Computed values

HSE06 predicts that Si2SO3 [C2] (C2 order with 54% unlike pairs) has a volume of 17.0 Å³ per atom.

HISS gives tetragonal Rh2Pd2SbAs [P4mm, tetragonal] a volume of 16.2 Å³ per atom.

PBEsol gives tetragonal Pb2CdSSe2 [I4mm, tetragonal] a volume of 25.5 Å³ per atom.

HSE03 predicts that Ag5Cu3 [P2/m] has a volume of 15.7 Å³ per atom.

r²SCAN predicts that orthorhombic SrPd5Ga2 [Immm, orthorhombic] (+1.2% biaxial strain in the (100) plane) has a volume of 18.1 Å³ per atom.

PBEsol gives orthorhombic Ta2W3N5 [Amm2, orthorhombic] (at 5 GPa) a volume of 10.2 Å³ per atom.

SevenNet-0 (machine-learned potential) gives LiHfPd2 [Fm-3m] a volume of 16.2 Å³ per atom.

r²SCAN gives cubic Ru2FeAl [Fm-3m, cubic] (spins parallel) a volume of 13.1 Å³ per atom.

rev-vdW-DF2 predicts that monoclinic BiAs2PSe2Te4 [Pm, monoclinic] has a volume of 27.6 Å³ per atom.

PBEsol gives hexagonal NbNi2 [P6_3/mmc, hexagonal] a volume of 12.5 Å³ per atom.

r²SCAN+D3(BJ) predicts that C28H12F4N4O2S2 [P-1] (at 1 GPa) (remark: doubtful: the cell isn't fully relaxed) has a volume of 10.3 Å³ per atom. Measurements on C28H12F4N4O2S2 (P-1) at ambient pressure find a volume of 11.58 Å³/atom (298 K, diffraction).

r²SCAN+rVV10 gives WMoSe4 [Cmm2] a volume of 21.1 Å³ per atom.

r²SCAN predicts that monoclinic Mg2PbZnTe4 [Pm, monoclinic] has a volume of 34.1 Å³ per atom.

HSE06 predicts that rhombohedral Mg2MoInO6 [R3, rhombohedral] has a volume of 11.0 Å³ per atom.

HSE06+D3 predicts that monoclinic AlGa3Te3Se [Cm, monoclinic] (+0.5% biaxial strain in the (001) plane) has a volume of 29.7 Å³ per atom.

PBEsol predicts that tetragonal Sc6AlN7 [I4/mmm, tetragonal] (at 6 GPa) has a volume of 10.6 Å³ per atom.